DFT results

crystal; symmetry; experiment; functional; result
Cu₂TiSb; P4/mmm; -; DFT-r2SCAN; "mean Cu Bader volume 14.2 Å3; mean Ti Bader volume 10.7 Å3; mean Sb Bader volume 22.0 Å3"
Sr₃Al₃Ge₂; Cmcm; -; DFT-r2SCAN; "elastic constant C11 101 GPa; elastic constant C12 24.3 GPa; elastic constant C13 25.7 GPa; elastic constant C22 76.2 GPa; elastic constant C23 25.0 GPa; elastic constant C33 78.5 GPa"
crednerite CuMnO₂; -; ordered moment 3.03 μB (for Mn, 4 K, neutron powder diffraction); r2SCAN+U; maximum local spin magnetic moment μ_spin within a sphere 3.39 μB
Mg5In; Amm2; -; DFT-r2SCAN; "nearest-neighbour spacing d(Mg–Mg) 3.14 angstrom; distance between the nearest magnesium and indium atoms 3.15 angstrom"
FeNb₃(PO₄)₆; R3; -; DFT-HSE06; computed energy gap 4.4 eV
Zr₄AgAu₃; P4mm; -; DFT-r2SCAN; "G-modulus 58.2 GPa; Young's modulus E 152 GPa; Poisson coefficient 0.31; mass density 11.1 g/cc; modulus of hydrostatic compression 132 GPa; A^U 0.54"
Dy₆Co₂Ga; Immm; -; DFT-r2SCAN; "mean Dy Bader volume 22.2 Å3; mean Co Bader volume 23.8 Å3; mean Ga Bader volume 34.4 Å3"
C₁₃H₁₈BrNO₂; P1̄; -; r2SCAN+rVV10; me* along a 1.7 m_e
Sr₂Ag₂NiO₂Se₂; I4/mmm; -; DFT-r2SCAN; "electric field gradient (EFG) Vzz at silver nuclei -2.26 ×10²¹ V/m²; EFG asymmetry parameter η at the Ag site 0.03; electric field gradient (EFG) Vzz at strontium nuclei 3.16 ×10²¹ V/m²; EFG asymmetry parameter η at the Sr site 0.00; abs(CQ) for Sr 23.3 MHz; highest-frequency Sr NQR line 3.89 MHz"
KPuCl₅; C2/c; -; r2SCAN+U; "mean K Bader volume 22.3 Å3; mean Pu Bader volume 18.2 Å3; mean Cl Bader volume 35.5 Å3"
YZr₃Al₈; P3m1; -; DFT-r2SCAN; "intraband plasma frequency 2.45 eV; RMS Fermi velocity 3.21 ×10⁵ m/s; resistivity–mean free path product (ρλ) 28.2 ×10⁻¹⁶ Ω m²; minimum plasma frequency 2.41 eV; maximum plasma frequency 2.47 eV; resistivity–mean free path product along the best axis 26.9 ×10⁻¹⁶ Ω m²"
Rb₆AgF₁₂; R3̄; -; DFT-r2SCAN; "n(Rb 4p) per atom summed over filled states 6.0; occupied Rb 4p band center relative to the valence band maximum -8.25 eV; n(Ag 4d) per atom summed over filled states 8.9; occupied Ag 4d band center relative to the valence band maximum -3.34 eV; n(F 2p) per atom summed over filled states 5.6; occupied F 2p band center relative to the valence band maximum -2.35 eV"